Calculated properties

Q: What does PBEsol give for CSi$_{2}$O$_{6}$ in C222, No. 21 (remark: without LO-TO splitting)?
A: The highest zone-center phonon frequency is 1263 cm-1.

Q: What does SevenNet-l3i5 (machine-learned potential) give for RbKMg2F6 in Fm-3m (remark: without LO-TO splitting)?
A: The highest zone-center phonon frequency is 452 cm-1.

Q: What does r2SCAN give for NaCdSb in Pnma, No. 62 ((001) plane strained biaxially by +1.6%) (remark: without LO-TO splitting)?
A: The highest zone-center phonon frequency is 152 cm-1.

Experiment gives unstrained HfSiO4 (I41/amd) a highest zone-centre phonon of 1018 cm⁻¹ (Raman spectroscopy).
Task: estimate the PET-OMAD-S (machine-learned potential) result for hafnium(IV) silicate in Cmmm, No. 65 ((001) plane strained biaxially by -3%) (remark: without LO-TO splitting).
Answer: highest zone-center phonon frequency 915 cm-1